Calculated properties

Task: estimate the rev-vdW-DF2 result for 1T-tantalum diselenide (under uniaxial strain of -1.6% in the [11-20] direction).
Answer: volume per atom 22.0 Å3/atom
As measured, unstrained TaSe2 (P63/mmc) has a volume of 21.75 Å³/atom (diffraction).

Task: estimate the PET-OMAD-S (machine-learned potential) result for Na₃BiS₄ (sodium bismuth sulfide) [I-42m, tetragonal] (keeping the Ag₃BiS₄ lattice).
Answer: frequency of the lowest Γ-point optical mode (negative values denote imaginary frequencies) -61.85 cm-1

Q: What does PBEsol give for InAl₂B₂N₅ [Imm2, orthorhombic] (remark: without LO-TO splitting)?
A: The maximum zone-center phonon frequency (no LO-TO splitting) is 933 cm-1.

Task: estimate the rVV10 result for HfPt₄Se₉Te [P3m1, trigonal] (remark: without LO-TO splitting).
Answer: maximum zone-center phonon frequency (no LO-TO splitting) 213 cm-1

Task: estimate the PET-OMat-S (machine-learned potential) result for CaCu₂As₂ (calcium copper arsenide) [P-3m1, trigonal] (keeping the CaMn₂As₂ lattice) (remark: without LO-TO splitting).
Answer: maximum zone-center phonon frequency (no LO-TO splitting) 206 cm-1

Task: estimate the r2SCAN result for K₅AuO₂Te [P4/mmm, tetragonal].
Answer: frequency of the lowest Γ-point optical mode (negative values denote imaginary frequencies) 60.63 cm-1

Q: What does r2SCAN+rVV10 give for Fe3PbSb2 [P-6m2]?
A: The net spin moment is 1.42 Bohr magnetons per atom.

Task: estimate the HSE06 result for CdSn₃Te₄ (cadmium tin telluride) [P4/mmm, tetragonal].
Answer: single-crystal elastic constant C33 113.6 GPa, single-crystal elastic constant C44 14.63 GPa, isotropic Poisson ratio (VRH) 0.266, speed of sound (longitudinal, polycrystalline) 3.478 km s⁻¹, speed of sound (shear waves, polycrystal) 1.965 km s⁻¹ and Debye temperature from elastic wave velocities 207.0 K